AgNb3O8 [C2/c, no. 15]
functional: PBEsol
volume: 12.4 Å³/atom
experiment: AgNb3O8 (Ibam): volume 11.16 Å³/atom (diffraction)

ordered Cs0.2Rb0.8Cl [Immm, no. 71]
functional: HSE06
volume: 38.3 Å³/atom

YAs2P [Pm, no. 6]
functional: r2SCAN
volume: 21.2 Å³/atom

Nb2IrPt5 [I4/mmm, no. 139], -3% strain applied along the [100] axis
functional: HSE06
volume: 15.2 Å³/atom